{"compound": "Cd4Se2STe", "space_group": "Pmm2", "system": "+3% uniaxial strain along [100]", "method": "Stillinger-Weber (force field)", "energy difference ΔE with respect to the unstrained lattice [meV/atom]": 5.528, "uniaxial tensile stress (negative in compression) [GPa]": 2.106}
{"compound": "RbN3", "space_group": "P4/mmm, no. 123", "method": "PET-OMAD-S (machine-learned potential)", "G_H [GPa]": 4.84, "Young's modulus (Voigt–Reuss–Hill average) [GPa]": 13.45, "elastic stiffness constant C11 [GPa]": 29.80, "elastic stiffness constant C12 [GPa]": 10.36, "elastic stiffness constant C13 [GPa]": 12.00, "elastic stiffness constant C33 [GPa]": 65.82}
{"compound": "Ga3PSb2", "space_group": "C2221", "method": "r2SCAN+rVV10", "remark": "doubtful: it includes the strain energy of another functional's geometry", "E_form [eV per atom]": -0.3}
{"compound": "Ga7AlP6Sb2", "space_group": "Pm, no. 6", "system": "under biaxial strain of -2% in the (001) plane", "method": "MACE-MPA-0 (machine-learned potential)", "average volume per atom [A^3/atom]": 22}
{"compound": "Cu5In4Sn", "space_group": "Cm, no. 8", "method": "LDA", "D(E) averaged from about 0.2 eV below to about 0.2 eV above E_F [states/eV per atom]": 0.298}
{"compound": "TiOF2", "space_group": "P4/mmm, no. 123", "system": "at 1.5 gigapascals", "method": "PET-OMAD-S (machine-learned potential)", "average volume per atom [A^3/atom]": 14}
{"compound": "ZrNbCN", "space_group": "P4mm", "system": "+3% biaxial strain in the (001) plane, other dimensions held", "method": "PET-OMAD-S (machine-learned potential)", "energy difference ΔE with respect to the unstrained lattice [meV/atom]": 38.21, "average in-plane stress (σ_xx + σ_yy)/2 (tensile > 0) [GPa]": 16.36}
{"compound": "spinel ZnAl2Se4", "method": "HSE06@PBE", "calculated energy band gap [eV]": 2.3, "experiment": "ZnAl2Se4 (I-4): band gap 3.5 eV (single crystal, 298 K)"}
{"compound": "VNiSi", "space_group": "F-43m, no. 216", "method": "r2SCAN", "net magnetization [Bohr magnetons per atom]": 0.3}
{"compound": "BiSb5Te6", "space_group": "P3m1", "method": "PBE+D3(BJ)", "E_form [eV per atom]": -0.1}
{"compound": "TaVO4", "space_group": "Cmmm, no. 65", "system": "under biaxial strain of -0.8% in the (001) plane", "method": "PBE", "calculated energy band gap [eV]": 0.0}
{"compound": "beta-SnS", "space_group": "Cmcm, no. 63", "method": "PBEsol", "average volume per atom [A^3/atom]": 23, "experiment": "SnS (Pnma): volume 24.54 Å³/atom (diffraction)"}